DFT results

At the PBEsol+SOC level, ordered Hf0.5Ti0.5Ru in P4/mmm shows a density of electronic states g(E) within roughly 0.2 eV on either side of the Fermi level of 0.250 states/eV per atom. According to DFT-HSE06, Cu2AlBSe4 in I-4 (+3% uniaxial strain along [001], other dimensions held) has a lowest optical-branch frequency at the BZ center (negative for an imaginary mode) of 69.03 cm^-1. At the DFT-HSE06 level, the lithium thallium bismuth bromide Li2TlBiBr6 in R-3 shows a theoretical energy gap of 3.68 eV. At the DFT-PBEsol level, In2Al2N3As in Pm shows a heat of formation of -0.37 eV atom⁻¹. At the DFT-r2SCAN level, the magnesium titanium oxide MgTi2O4 in Fd-3m (+1% biaxial strain in the (110) plane) shows a lowest optical-branch frequency at the BZ center (negative for an imaginary mode) of 182.1 cm^-1. At the HSE06+D3(BJ) level, Ge4SF6 in R3 shows a cell volume per atom of 18.1 Å3/atom. At the PET-OMat-S (machine-learned potential) level, Zn2Cd2SSe2Te in P1 shows a cell volume per atom of 27.1 Å3/atom. At the r²SCAN+rVV10 level, VGe2 in Fddd shows a density of electronic states g(E) within roughly 0.2 eV on either side of the Fermi level of 0.630 states/eV per atom. At the DFT-r2SCAN level, intermetallic YZn4Ag in F-43m shows a density of electronic states g(E) within roughly 0.2 eV on either side of the Fermi level of 0.495 states/eV per atom, a free-carrier plasma energy averaged over all directions of 5.427 eV and an orientation-averaged ρλ product of 11.29 10⁻¹⁶ Ω m². According to DFT-r2SCAN, Ag3AsO4 in P-43n (remark: without LO-TO splitting) has a maximum zone-center phonon frequency (no LO-TO splitting) of 772 cm^-1. Experiment gives SrHfO3 (Pnma) a band gap of 6.1 eV (film, spectroscopic ellipsometry). According to optB86b-vdW, the strontium hafnium oxide SrHfO3 in Cmcm (+3% biaxial strain in the (010) plane, other dimensions held) has a theoretical direct band gap of 3.779 eV. Experimentally, CuCrSe2 (R3m) has a volume of 18.89 Å³/atom (diffraction). At the MACE-MPA-0 (machine-learned potential) level, the copper chromium selenide CuCrSe2 in R3m shows a cell volume per atom of 19.7 Å3/atom. According to DFT-r2SCAN, intermetallic Co4CuAgAl2 in Cmmm (+4.5% biaxial strain in the (001) plane, other dimensions held) has a lowest optical-branch frequency at the BZ center (negative for an imaginary mode) of 78.28 cm^-1. According to DFT-HSE06, the manganese nitride Mn6N in P-31m (-1.6% biaxial strain in the (0001) plane) has a lowest optical-branch frequency at the BZ center (negative for an imaginary mode) of 187.8 cm^-1. At the DFT-PBEsol level, intermetallic Zn2ScSn in P4/mmm shows a heat of formation of -0.42 eV atom⁻¹. According to HSEsol, LuSbI6 in C2 has a theoretical direct band gap of 3.214 eV. At the r²SCAN0 level, Sr3SeO6 in R-3 shows a theoretical direct band gap of 6.011 eV. According to N12, the zirconium copper silicide Zr2Cu3Si in R-3m (remark: doubtful: a missing or small moment may come from starting with too little spin, or none) has a total magnetic moment per atom of 0.02 μB/atom. At the DFT (LDA) level, Sr2CaAl3 in P4/mmm shows a density of electronic states g(E) within roughly 0.2 eV on either side of the Fermi level of 0.618 states/eV per atom. According to DFT-PBEsol, the cesium zinc bismuth fluoride CsZnBiF6 in P312 has a lowest optical-branch frequency at the BZ center (negative for an imaginary mode) of -33.44 cm^-1, a mean high-frequency relative permittivity of 2.329, an isotropically averaged refractive index n(λ → ∞) of 1.526 and a signed birefringence (nε − nω) of -0.095. At the DFT-PBEsol level, intermetallic Ti2Ta5W in C2 shows a vL (polycrystal) of 4.362 km s⁻¹, a speed of sound (shear waves, polycrystal) of 2.090 km s⁻¹ and a θD from elastic constants of 271.8 K. At the optB86b-vdW level, the hafnium titanium nitride Hf2TiN2 in R-3m shows a theoretical energy gap of 0.00 eV. As measured, GaTe (P63/mmc) has a smallest direct gap of 1.45 eV (film, optical transmission). At the DFT (LDA) level, hexagonal GaTe in P63/mmc (-1.2% uniaxial strain along [1-100]) (remark: doubtful: the gap is so narrow that the bands may be crossed or inverted) shows a theoretical energy gap of 0.13 eV. At the PBEsol+D3(BJ)-ATM level, the aluminum selenide Al2Se5 in I4/m (+1% biaxial strain in the (001) plane) shows a lowest optical-branch frequency at the BZ center (negative for an imaginary mode) of 100.2 cm^-1, a mean high-frequency relative permittivity of 10.92, an isotropically averaged refractive index n(λ → ∞) of 3.304 and a signed birefringence (nε − nω) of -0.861.